DFT results

Zr₄Si₅Ge₃ in Cm, monoclinic | rMS-RPBEl (remark: doubtful: it includes the strain energy of another functional's geometry) | ΔEf -0.63 eV atom⁻¹
KLiTlSb in R3m, rhombohedral | RPA@r2SCAN (remark: doubtful: it includes the strain energy of another functional's geometry) | ΔEf -0.42 eV atom⁻¹
Ba₂HfGeO₆ in P4/mmm, tetragonal | optB86b-vdW | ΔEf -3.04 eV atom⁻¹
Tl2Ni3Se4 in Fmmm | LDA (remark: doubtful: the gap is so narrow that the bands may be crossed or inverted) | calculated band gap 0.02 eV
AgSn in Cmcm, orthorhombic | optPBE-vdW | DOS within ~0.2 eV of EF 0.393 states/eV per atom | average band velocity magnitude at EF 9.671 10⁵ m/s
Li2Ga2O3Te in C2 | GGA-PBEsol | total (electronic + ionic) dielectric constant 12.3
PdPt₂AsTe in P2₁/m, monoclinic | PET-OMat-S (machine-learned potential) | ΔEf -0.23 eV atom⁻¹
tantalum disilicide in Pnma, orthorhombic | HSE06 | calculated band gap 0.00 eV; vs experiment: TaSi2 (P6422): band gap = 0 eV (a metal, no gap)
Au₃TaSe₄ in Ima2, orthorhombic | r²SCAN | mass density 8.912 g/cm^3 | mean nearest-neighbour distance 2.476 Å | cell length a 7.846 Å | b 7.958 Å | c-axis lattice parameter 12.98 Å
CBrAs in R3m, rhombohedral, -1.5% equibiaxial strain in (0001), other strain components zero | r2SCANh | calculated min. direct gap 3.967 eV
Ag2CuIn4 in C2/m, at 1 GPa | r²SCAN | volume per atom 20.9 Å³ per atom
LaAuGa in P63/mmc | GGA-PBEsol | volume per atom 22.8 Å³ per atom
tin(II) bromide in P3̄m1, trigonal | rev-vdW-DF2 | mass density 4.532 g/cm^3 | mean nearest-neighbour distance 3.013 Å | cell length a 4.322 Å | c-axis lattice parameter 6.307 Å | mean distance d_avg of the 6 nearest atoms from the Sn site 3.013 Å; vs experiment: SnBr2 (Pnma): density = 4.923 g/cm³
Ta2NbTe4 in Pm | PET-MAD-S 1.6 (machine-learned potential) | ΔEf -0.45 eV atom⁻¹
MgHgTe2 in Pmn21, -1.5% uniaxial strain along [010] | HSE06 | calculated min. direct gap 1.343 eV | hole conductivity effective mass (directional harmonic mean) 0.407 m₀ | total energy per atom referenced to zero strain 0.983 meV atom⁻¹ | uniaxial normal stress (compression negative) -0.607 GPa
ZrCrGe in I4/mmm, tetragonal | r²SCAN (remark: not the ground state; doubtful) | mass density 7.355 g/cm^3 | mean nearest-neighbour distance 2.604 Å | cell length a 3.754 Å | c-axis lattice parameter 13.83 Å | mean distance d_avg of the 8 nearest atoms from the Cr site 2.600 Å
C₇H₅BrS₂ in P2₁, monoclinic | r²SCAN (remark: doubtful) | electron effective mass 3.40 m₀
K2HgSiSe4 in I-42m | r²SCAN | volume per atom 27.7 Å³ per atom
HgSbAs in P3m1, trigonal | LDA | bulk modulus K 77 GPa
CdAl₄As₂P₂S in Pm, monoclinic, biaxially strained by +0.75% in the (001) plane | GGA-PBEsol | total energy per atom referenced to zero strain 1.117 meV atom⁻¹ | avg. in-plane stress (+ = tension) 1.137 GPa
A15 niobium-tin, +0.8% uniaxial strain parallel to [001] | r²SCAN | DOS within ~0.2 eV of EF 1.301 states/eV per atom | total energy per atom referenced to zero strain -0.801 meV atom⁻¹ | uniaxial normal stress (compression negative) 0.053 GPa
GdNiPd3In in R3m | MGGAC | magnetization M 1.13 Bohr magnetons per atom
Ba₂Sc₃GaO₈ in P3, trigonal | MACE-MPA-0+D3(BJ) (machine-learned potential) (remark: without LO-TO splitting) | top zone-centre optical mode 863 1/cm
Ta₂Nb₂VC₅ in R3m, rhombohedral, biaxially strained by +1.5% in the (0001) plane | GGA-PBEsol (remark: doubtful) | total energy per atom referenced to zero strain 8.243 meV atom⁻¹
MgPb₃Sn₂S₆ in P3m1, trigonal, biaxially strained by -1.5% in the (0001) plane | r²SCAN | relative change in the (0001) interplanar spacing 1.415 %
TiPtGe in P4/nmm | LDA | DOS within ~0.2 eV of EF 0.303 states/eV per atom
Ru₃Al₂Si in Cmmm, orthorhombic, biaxially strained by +1.5% in the (100) plane | r²SCAN | DOS within ~0.2 eV of EF 0.569 states/eV per atom | total energy per atom referenced to zero strain 7.820 meV atom⁻¹ | avg. in-plane stress (+ = tension) 6.457 GPa
carbon dioxide in Pbcn, orthorhombic, at 0.5 GPa | r²SCAN (remark: doubtful) | hole conductivity effective mass (directional harmonic mean) 3.230 m₀
GeRhF6 in R-3 | mTASK | magnetization M 0.12 Bohr magnetons per atom
Sc5In2N7 in C2/m, C2/m order with 33% unlike pairs | r²SCAN | ΔEf -1.54 eV atom⁻¹
WTi₄ in C2/m, monoclinic | GGA-PBEsol | bulk modulus K 135 GPa
LuAuAg in I4mm | GGA-PBEsol | volume per atom 19.3 Å³ per atom